Calculated properties

Calculations on Sr2ZnO2Br2 [C2/m] (biaxially strained by -1% in the (100) plane) with r2SCAN yield a lowest q = 0 optical phonon frequency ν_opt (minus sign if imaginary) of 63.29 1/cm, an average high-frequency dielectric constant of 3.525 and a static refractive index n(0) averaged over directions of 1.878.
Calculations on ZrPdIn [P6_3/mmc] with PBEsol yield an average DOS within approximately ±0.2 eV of the Fermi level of 0.515 states/eV per atom, a G_VRH of 48.98 GPa, a VRH Young's modulus of 130.8 GPa, a VRH Poisson's ratio of 0.336, a longitudinal wave velocity of the polycrystalline aggregate of 4.595 km s⁻¹ and a S-wave velocity of the polycrystalline material of 2.286 km s⁻¹.
With SevenNet-0 (machine-learned potential), we obtain for Ba3SrCu2O4Se2 [I4mm] a volume per atom of 20.3 Å^3/atom.
With HSE06, we obtain for Fe3GaSi2 [P6/mmm] (+0.8% biaxial strain in the (0001) plane) an average DOS within approximately ±0.4 eV of the Fermi level of 0.288 states/eV per atom, a Γ-point frequency of the computational cell's topmost phonon branch of 427.7 1/cm, a largest local spin magnetic moment μ_spin of 2.651 Bohr magnetons, a strain energy of 1.851 meV/atom and an average in-plane stress (σ_xx + σ_yy)/2 (tensile > 0) of 2.427 GPa.
Experimentally, SiO2 (P42/mnm) at ambient pressure has an optical gap of 8.75 eV (single crystal, 290 K, optical absorption threshold). With HSE06, we obtain for pyrite-type silica [Pa-3] (under 3 GPa pressure) a calculated min. direct gap of 6.788 eV.
With PBEsol, we obtain for V6RuPd [Pm-3] an average DOS within approximately ±0.2 eV of the Fermi level of 0.867 states/eV per atom, a G_VRH of 104.5 GPa, a VRH Young's modulus of 272.3 GPa, a c11 of 421.1 GPa, a c12 of 134.9 GPa and a c44 of 84.49 GPa.
Calculations on L12 Pt3Ti [Pm-3m] with BEEF-vdW (remark: without LO-TO splitting) yield a highest-frequency Γ mode without LO–TO splitting of 162 1/cm.
With HSE06, we obtain for In2Ga4PAs5 [Pmm2] (uniaxially strained by -1.2% along [001]) a calculated electronic band gap of 1.07 eV.
Calculations on CaAuSb [P6_3mc] (uniaxially strained by -1.2% along [1-100]) with PBEsol yield a calculated electronic band gap of 0.00 eV.
With MACE-MPA-0+D3(BJ) (machine-learned potential), we obtain for ordered MgBr0.5I1.5 [Pm] (uniaxially strained by -1.5% along [010]) (remark: without LO-TO splitting) a highest-frequency Γ mode without LO–TO splitting of 278 1/cm.
Calculations on Ti3AuRh2 [P4/mmm] with PET-OMat-S (machine-learned potential) yield a lowest q = 0 optical phonon frequency ν_opt (minus sign if imaginary) of 60.73 1/cm.
Calculations on ordered RbAuSe0.5S1.5 [Amm2] with PBEsol yield an effective mass of electrons of 0.66 m_e.
Calculations on elpasolite-type Cs2NaAlF6 (biaxially strained by +1% in the (001) plane) with HSE06+BSE yield an E_b (lowest direct exciton) of 1.354 eV and a n_BSE(589 nm) of 1.554.
Calculations on Rb2PdAsP [P2_1/m] (biaxially strained by +1.2% in the (001) plane) with PBEsol yield a strain energy of 0.748 meV/atom and an average in-plane stress (σ_xx + σ_yy)/2 (tensile > 0) of 0.341 GPa.
Calculations on Rb5AgSOTe [P4mm] with mBEEF yield a formation energy per atom of -1.09 eV/atom.
With HSE06, we obtain for B3P2Sb [P3m1] (biaxially strained by -1% in the (0001) plane) a calculated min. direct gap of 2.513 eV, a strain energy of 3.365 meV/atom and an average in-plane stress (σ_xx + σ_yy)/2 (tensile > 0) of -3.929 GPa.